Simulation summary

## W3Mo3Co7 (space group R3m)
EAM (force field) results
lowest optical phonon at the zone centre (negative if imaginary): 69.75 cm⁻¹

## 4H-SiC (space group P63mc), -1% isotropic strain within the (11-20) plane
GGA-PBEsol results
lowest optical phonon at the zone centre (negative if imaginary): 187.2 cm⁻¹
mean electronic relative permittivity: 7.169
long-wavelength refractive index (mean over directions): 2.678
experiment: unstrained SiC (4-layer polytype, P63mc): electronic permittivity 6.78 (along c, fit to measured refractive indices); unstrained SiC (4H, P63mc): refractive index 2.6

## MnPtPd2Ni4 (space group P4mm)
PET-OMat-S (machine-learned potential) results
lowest optical phonon at the zone centre (negative if imaginary): 102.2 cm⁻¹

## LiRh (space group P-6m2), -3% (0001) biaxial strain, out-of-plane dimension fixed
DFT-LDA results
lowest optical phonon at the zone centre (negative if imaginary): 184.1 cm⁻¹

## ordered Si0.5Sn0.5 (space group C2/c), -0.5% isotropic strain within the (001) plane
MACE-MPA-0 (machine-learned potential) results
lowest optical phonon at the zone centre (negative if imaginary): 61.40 cm⁻¹

## InGaAsSb (space group Pmm2), -1.2% isotropic strain within the (001) plane
GGA-PBE results
lowest optical phonon at the zone centre (negative if imaginary): 47.46 cm⁻¹

## Na3HI2 (space group P4/mmm)
PET-OMat-S+D3(BJ) (machine-learned potential) results
lowest optical phonon at the zone centre (negative if imaginary): -148.6 cm⁻¹

## ordered Ge0.875Si0.125 (space group P3m1), under uniaxial strain of -1.5% in the [11-20] direction
GGA-PBEsol results
lowest optical phonon at the zone centre (negative if imaginary): 47.73 cm⁻¹

## epsilon-In2S3
GGA-PBEsol results
lowest optical phonon at the zone centre (negative if imaginary): 61.06 cm⁻¹

## CsYAg8 (space group C2/m)
PET-OMat-S (machine-learned potential) results
lowest optical phonon at the zone centre (negative if imaginary): 20.81 cm⁻¹

## GaI3, nanosheet
r²SCAN results
lowest optical phonon at the zone centre (negative if imaginary): 44.85 cm⁻¹

## ordered ZnSe0.5Te0.5 (space group P3m1)
Stillinger-Weber (force field) results
lowest optical phonon at the zone centre (negative if imaginary): 76.19 cm⁻¹